DFT results

Task: estimate the r²SCAN+SOC result for Ti2Co (space group I4/mmm).
Answer: net magnetic moment 0.18 μB per atom

Task: estimate the HSE06+BSE result for CaO2 (space group C2/c) (+3% uniaxial strain along [010]).
Answer: binding energy of the lowest direct exciton 2.022 eV, energy of the lowest bright exciton 4.760 eV and refractive index at 589 nm with excitons 1.861
Experiment gives unstrained CaO2 (tetragonal, I4/mmm) a refractive index of 1.895 (at 589 nm).

Task: estimate the r²SCAN+rVV10 result for CuNbAl2 (space group P4/mmm).
Answer: volume 14.7 Å³ per atom

Q: What does r2SCAN give for tetragonal germanium(IV) oxide (under biaxial strain of -2.25% in the (110) plane)?
A: The lowest optical phonon at the zone centre (negative if imaginary) is 140.9 cm⁻¹, the mean electronic relative permittivity is 3.859 and the long-wavelength refractive index (mean over directions) is 1.964.
Measurements on unstrained GeO2 (P42/mnm) find an electronic permittivity of 4.4 (along c). Measurements on unstrained GeO2 (tetragonal, rutile, P42/mnm) find a refractive index of 2.05.